Calculated properties

Within r2SCANh, Ba3MgTiSiO8 [No. 8] is found to have a mean atomic volume of 15 Å^3/atom.
SrSn2P2 [No. 166] was studied in r2SCAN, where its mean atomic volume equals 26 Å^3/atom.
K2CrCl4 (potassium tetrachlorochromate(II)) [No. 2] was studied in r2SCAN+rVV10, where its mean atomic volume equals 28 Å^3/atom.
Within r2SCAN, MgAlSiN3 [No. 4] is found to have a mean atomic volume of 11 Å^3/atom.
Mg4H(BH4)7 [Cm] was studied in r2SCAN, where its mean atomic volume equals 15 Å^3/atom.
CrV2O3 [P4/mmm] was studied in PBE, where its mean atomic volume equals 10 Å^3/atom.
Within r2SCAN, PaPtGa [Pnma] is found to have a mean atomic volume of 20 Å^3/atom.
LaAuCdAs2 [No. 156] was studied in r2SCAN+rVV10, where its mean atomic volume equals 24 Å^3/atom.
Within r2SCAN+rVV10, Y(OH)3 [Pmn21] is found to have a mean atomic volume of 9 Å^3/atom. As measured, Y(OH)3 (P63/m) has a volume of 8.59 Å³/atom (diffraction).
KIOF4 [No. 8] was studied in r2SCAN, where its mean atomic volume equals 17 Å^3/atom.
Within PBE, Rh3Ga [No. 194] is found to have a mean atomic volume of 14 Å^3/atom.
Within r2SCAN, NaB2H7 [No. 18] is found to have a mean atomic volume of 9 Å^3/atom.
LuMgScSe4 [No. 74] was studied in r2SCAN, where its mean atomic volume equals 26 Å^3/atom.
Within PBE, KLiTe [No. 194] is found to have a mean atomic volume of 32 Å^3/atom. In the lab, KLiTe (P4/nmm) shows a volume of 30.12 Å³/atom (diffraction).
BiAlO3 [No. 8] was studied in r2SCAN, where its mean atomic volume equals 12 Å^3/atom.
KZnP [No. 194] was studied in r2SCAN+rVV10, where its mean atomic volume equals 24 Å^3/atom. As measured, it has a volume of 24.48 Å³/atom (diffraction).